Calculated properties

When Cu2NiSn (Amm2) is calculated with WC (remark: doubtful: it includes the strain energy of another functional's geometry), the enthalpy of formation is -0.1 eV atom⁻¹. Measurements on Cu2NiSn (alloy, Fm-3m) find a formation enthalpy of -56.39 kJ/mol (298 K, tin solution drop calorimetry).
When lithium tin silicide (Li18Sn5Si3) (P3m1) is calculated with PET-OMat-S (machine-learned potential), the enthalpy of formation is -0.3 eV atom⁻¹.
When indium gallium aluminum phosphide (In2GaAl2P5) (Cm) is calculated with PBE+D3(BJ) (remark: doubtful: it includes the strain energy of another functional's geometry), the enthalpy of formation is -0.4 eV atom⁻¹.
We ran PET-MAD-S 1.6 (machine-learned potential) on indium yttrium aluminum nitride (In2YAlN4) (P3m1) and found that its enthalpy of formation is -0.8 eV atom⁻¹.
We ran MACE-MPA-0 (machine-learned potential) on TaSi3C4 (P3m1) and found that its enthalpy of formation is -0.1 eV atom⁻¹.
When magnesium cadmium zinc selenide (Mg3CdZn2Se6) (P3m1) is calculated with DFT (PBEsol), the enthalpy of formation is -0.9 eV atom⁻¹.
When ZnN2H4S (P2_1) is calculated with DFT (PBEsol), the enthalpy of formation is -0.4 eV atom⁻¹.
We ran DFT (PBE) on disodium disilicate (Ccc2) and found that its enthalpy of formation is -2.5 eV atom⁻¹. In experiments on Na2Si2O5 (SOL-A), the formation enthalpy is -590.36 kcal/mol (298 K).
We ran PBE+D3(BJ) on MoSnSSe3 (P3m1) and found that its enthalpy of formation is -0.3 eV atom⁻¹.
When scandium indium nitride (ScInN2) (R-3m) is calculated with r2SCAN meta-GGA (remark: doubtful: it includes the strain energy of another functional's geometry), the enthalpy of formation is -1.1 eV atom⁻¹.
When indium aluminum phosphide (In2Al3P5) (Imm2) is calculated with DFT (PBEsol), the enthalpy of formation is -0.4 eV atom⁻¹.
When PbGeSi4 (P3m1) is calculated with rSCAN (remark: doubtful: it includes the strain energy of another functional's geometry), the enthalpy of formation is 0.2 eV atom⁻¹.
When intermetallic Co2HfV2 (I4/mmm) is calculated with DFT (PBEsol), the enthalpy of formation is 0.1 eV atom⁻¹.
We ran PBE+D3(BJ) on 2H beta-gallium(II) selenide (starting from the P63/mmc structure) and found that its enthalpy of formation is -0.6 eV atom⁻¹. As measured, GaSe (phase not stated) has a formation enthalpy of -38.5 kcal/mol (298 K).
When tin(IV) sulfide (Imma) is calculated with r2SCAN+D3(BJ) (remark: doubtful: it includes the strain energy of another functional's geometry), the enthalpy of formation is -0.4 eV atom⁻¹. Measurements on SnS2 (hexagonal, P-3m1) find a formation enthalpy of -153.6 kJ/mol (298.15 K).
We ran PBE+rVV10L on tungsten platinum silicide (WPtSi) (Pnma) (remark: doubtful: it includes the strain energy of another functional's geometry) and found that its enthalpy of formation is -0.3 eV atom⁻¹.
When TiWC2 (Pmm2) is calculated with DFT (PBEsol), the enthalpy of formation is -0.1 eV atom⁻¹.
We ran DFT-LDA on rock-salt indium(III) nitride and found that its enthalpy of formation is 0.0 eV atom⁻¹. Experiment gives InN (P63mc) a formation enthalpy of -4.2 kcal/mol, or -0.0911 eV/atom (298 K).
When TlSbSTe (Pmm2) is calculated with DFT-LDA (remark: doubtful: it includes the strain energy of another functional's geometry), the enthalpy of formation is -0.1 eV atom⁻¹.
We ran SevenNet-0 (machine-learned potential) on copper magnesium oxide (CuMgO2) (P-6m2) (remark: doubtful: it includes the strain energy of another functional's geometry) and found that its enthalpy of formation is -1.3 eV atom⁻¹.
When FeAgSi2O6 (C2/c) is calculated with PBE+U, the enthalpy of formation is -2.4 eV atom⁻¹.
We ran MACE-MPA-0 (machine-learned potential) on intermetallic TiPd2Zn (P4/mmm) and found that its enthalpy of formation is -0.6 eV atom⁻¹.
We ran r2SCAN meta-GGA on Ga2PSb (P3m1) (remark: doubtful: it includes the strain energy of another functional's geometry) and found that its enthalpy of formation is -0.3 eV atom⁻¹.
When intermetallic Mg2TlZn (F-43m) is calculated with DFT (PBE), the enthalpy of formation is 0.1 eV atom⁻¹.
We ran MACE-MPA-0 (machine-learned potential) on CsNbO3 (Pm-3m) and found that its enthalpy of formation is -2.3 eV atom⁻¹.
We ran DFT (PBE) on titanium tantalum niobium carbide (TiTaNbC3) (P-3m1) (ordering with P-3m1 symmetry, 33% of pairs unlike) (remark: doubtful: it includes the strain energy of another functional's geometry) and found that its enthalpy of formation is -0.8 eV atom⁻¹.
When barium silver selenide (BaAg2Se2) (I4/mmm) is calculated with PBE+D3, the enthalpy of formation is -0.9 eV atom⁻¹.
When magnesium indium titanium sulfide (MgIn2TiS6) (R3) is calculated with PET-OMat-S (machine-learned potential), the enthalpy of formation is -0.9 eV atom⁻¹.
When bismuth titanium aluminum oxide (Bi2TiAlO6) (P4/mmm) is calculated with MACE-MPA-0 (machine-learned potential), the enthalpy of formation is -2.1 eV atom⁻¹.
When intermetallic AuIn3 (P4/mmm) is calculated with DFT (PBE), the enthalpy of formation is -0.1 eV atom⁻¹.
We ran DFT-LDA on Sn2Sb2Se5 (Cm) and found that its enthalpy of formation is -0.3 eV atom⁻¹. Experimentally, Sn2Sb2Se5 (phase not stated) has a formation enthalpy of -338.6 kJ/mol (298 K, EMF).
We ran SevenNet-l3i5 (machine-learned potential) on hafnium titanium tantalum nitride (HfTiTa2N4) (P2/m) and found that its enthalpy of formation is -1.4 eV atom⁻¹.